DFT results

Task: estimate the PBE0 result for LaF3 [P63/mmc].
Answer: mean atomic volume 13.8 Å³ per atom
Experiment gives it a volume of 13.70 Å³/atom (diffraction).

Task: estimate the DFT-r2SCAN result for As2CdTe2 [C2221].
Answer: volumetric mass density 5.12 g/cm^3, formation energy ΔEcp relative to the most competing phases 122 meV per atom and atomisation energy per atom 2.38 eV per atom

Q: What does DFT-HSE06 give for CsPdCl3 [Pm-3m]?
A: The computed minimum direct band gap is 2.16 eV.

Q: What does DFT-r2SCAN give for HBO [R32]?
A: The heat of formation is -1.33 eV per atom.
In experiments on B3O3H3 (boroxin), the formation enthalpy is -1262 kJ/mol (298 K).

Q: What does r²SCAN+rVV10 give for AuBr4Tl [C2/m]?
A: The mean atomic volume is 31.6 Å³ per atom.

Q: What does r²SCAN+rVV10 give for Na3As-type sodium phosphide?
A: The heat of formation is -0.46 eV per atom.
As measured, it has a formation enthalpy of -32 kcal/mol (Na3As type).

Q: What does DFT-r2SCAN give for NiSnV [P63/mmc]?
A: The shear modulus is 68 GPa and the elastic modulus is 174 GPa.

Q: What does DFT-r2SCAN give for KCu2F5 [Cmmm]?
A: The heat of formation is -2.15 eV per atom.

Task: estimate the r²SCAN with spin-orbit coupling result for As2CuGa3Te2 [P-4m2].
Answer: r2SCAN spin splitting at the valence band maximum 2 meV, r2SCAN-calculated Rashba SOC parameter α of the VB edge 0.42 eV Å, r²SCAN spin-splitting energy ΔE at the CBM 0.000 meV, Rashba parameter at the conduction band minimum (r2SCAN) 0.18 eV Å and r²SCAN single-axis weight of the spin polarisation at the bottom of the conduction band 50 %

Task: estimate the DFT-r2SCAN result for Be2Ni [Fd-3m].
Answer: heat of formation -0.30 eV per atom

Task: estimate the DFT-r2SCAN result for B2CGd [Cmmm].
Answer: maximum local magnetic moment 6.91 μB, magnetization 0.00 T, unsigned degree of spin polarisation at EF 0.0 % and energy advantage of parallel spin alignment over the best alternative arrangement -12.1 meV per magnetic atom

Task: estimate the r²SCAN+rVV10 result for Br2FrRa2Sb [P63/mmc].
Answer: computed minimum direct band gap 0.88 eV